Calculated properties

Si3C4 (Imm2), Ga substituting for Si (site 6 of 6), 16.7% Ga | r2SCAN | electronic DOS in a window of about ±0.4 eV centered on the Fermi energy 0.115 states/eV per atom
PdAu2Zn6 (C2/m), (100) surface, 12.5 Å film | LDA | work function φ 4.3 eV
Hf$_{3}$Sc$_{5}$N$_{8}$ (R$\bar{3}$m), B replacing N (BN) (next to 3 Hf and 3 Sc), 1 in 16 | HSE06 | electronic DOS in a window of about ±0.4 eV centered on the Fermi energy 0.137 states/eV per atom
BaMnF6 (R-3m) | PBEsol | lattice parameter a 7.318 angstrom | cell parameter along the c axis 7.002 angstrom | mass density 4.698 g/cm3 | average nearest-neighbor distance ⟨d$_{NN}$⟩ 1.933 angstrom | average bond length from Ba to its 12 closest atoms 2.796 angstrom [measured: a = 7.35, c = 7.09 Å (BaGeF6 type, X-ray powder diffraction), density = 4.58 g/cm³ (BaGeF6 type, X-ray density)]
2H-vanadium(IV) selenide | HSE06+D3(BJ) | theoretical largest E$_{g}$ near the Fermi energy 0.414 eV | theoretical gap between the highest occupied and lowest unoccupied levels 0.414 eV | highest spin magnetic moment among all atomic sites 1.238 Bohr magnetons
HfW2O8 (C2/m) | r2SCAN+D3(BJ) | average electron effective mass 0.85 m0
TaInMn$_{2}$O$_{6}$ (R3), Tl replacing In (TlIn), 1 in 4 | r2SCAN | total spin moment m$_{s}$ of the cell 0.000 Bohr magnetons | highest spin magnetic moment among all atomic sites 4.317 Bohr magnetons
rock-salt titanium(III) nitride (Fm$\bar{3}$m) | r2SCAN | electronic DOS in a window of about ±0.4 eV centered on the Fermi energy 0.408 states/eV per atom | Voigt–Reuss–Hill shear modulus 198.6 GPa | polycrystalline Young's modulus (Hill) 486.7 GPa | c$_{11}$ 611.0 GPa | c$_{12}$ 138.0 GPa | c$_{44}$ 176.7 GPa [measured: shear modulus = 192 GPa (cubic), Young's modulus = 345 GPa, C11 = 625 GPa (cubic), C12 = 171 GPa (cubic), C44 = 163 GPa (cubic)]
Nb$_{4}$HfC$_{3}$ (P6$_{3}$/mmc) | HSE06 | heat of formation -0.6 eV per atom
Ag$_{2}$RhZr(100) slab (I4/mmm), 5.7 Å film | SevenNet-0 (machine-learned potential) | surface formation energy 1.5 J m-2
rubidium hexabromotitanate(IV) (Fm$\bar{3}$m) | r2SCAN | heat of formation -1.8 eV per atom [measured: formation enthalpy = -1517 kJ/mol]
Pt$_{2}$CoFe (Cm), neutral vacancy on the Co sublattice (VCo), 36-atom cell | r2SCAN (remark: doubtful: this method may have relaxed the cell to another structure than the given one) | electronic DOS in a window of about ±0.4 eV centered on the Fermi energy 0.580 states/eV per atom | degree of spin polarisation around E$_{F}$ -50.57 % | total spin moment m$_{s}$ of the cell 51.48 Bohr magnetons | highest spin magnetic moment among all atomic sites 3.374 Bohr magnetons
AlRu$_{2}$Sc$_{3}$(110) slab (P4/mmm), 4.6 Å film | PBEsol+DMFT | max. long-lived d moment (PM state) 0.068 Bohr magnetons | highest instantaneous on-site magnetic moment of the d electrons 1.456 Bohr magnetons | mass enhancement m*/m 1.071
InCa$_{2}$(010) slab (Pnma), 5.3 Å film | r2SCAN (remark: doubtful: it includes the strain energy of another functional's geometry) | surface formation energy 0.6 J m-2
RhZrMg(001) slab (Pnma), 12.2 Å film | r2SCAN+SOC (remark: doubtful: it includes the strain energy of another functional's geometry) | surface formation energy 1.9 J m-2
LiNaB$_{2}$C$_{2}$ (Pmm2) | AM05 | Voigt–Reuss–Hill shear modulus 107.1 GPa | polycrystalline Young's modulus (Hill) 257.9 GPa | VRH Poisson's ratio 0.204 | longitudinal wave speed c$_{L}$ in a polycrystal 10.95 km/s | transverse acoustic velocity v$_{T}$ in polycrystalline form 6.679 km/s | Debye temperature from elastic wave velocities 1067 K
alpha-niobium(IV) oxide, neutral H at an interstitial site (H$_{\mathrm{i}}$), 48-atom cell, O-rich | r2SCAN+D3(BJ)-ATM | formation energy E$_{f}$ 0.9 eV
SnIn$_{2}$Au$_{6}$(010) slab (C2/m), 8.0 Å film | HSE06 | work function φ 4.6 eV
cubic cesium sodium iron chloride, neutral native Cs interstitial (Cs$_{\mathrm{i}}$), 30-atom cell, from the pure elements | PBEsol | formation energy E$_{f}$ -0.6 eV
GaZn$_{2}$CuSr(010) slab (Imm2), 8.5 Å film | vdW-DF3-opt1 | work function φ 3.7 eV
AuSrAs (P6$_{3}$/mmc), Se replacing As (SeAs), 1 in 8 | MS-PBEl | ΔE$_{sub}$ 0.3 eV
Hf4Bi2SbP (P-3m1) | HSE06 (remark: doubtful: it includes the strain energy of another functional's geometry) | heat of formation -0.6 eV per atom
Ti6TlSnC2 (Fm-3m) | LDA | electronic DOS in a window of about ±0.4 eV centered on the Fermi energy 0.835 states/eV per atom | Voigt–Reuss–Hill shear modulus 82.83 GPa | polycrystalline Young's modulus (Hill) 214.2 GPa | Ti$_{3}$SnC–Ti$_{3}$TlC mixing energy (Pm$\bar{3}$m endmembers as reference) -9.384 meV/atom | VRH Poisson's ratio 0.293 | longitudinal wave speed c$_{L}$ in a polycrystal 6.229 km/s
Zn2PN3 (Cmc21), As substituting for P, 1 in 6 | M11 | theoretical largest E$_{g}$ near the Fermi energy 9.699 eV | theoretical gap between the highest occupied and lowest unoccupied levels 9.699 eV [measured: undoped Zn2PN3 (Cmc21): band gap = 3.7 eV (powder, diffuse reflectance)]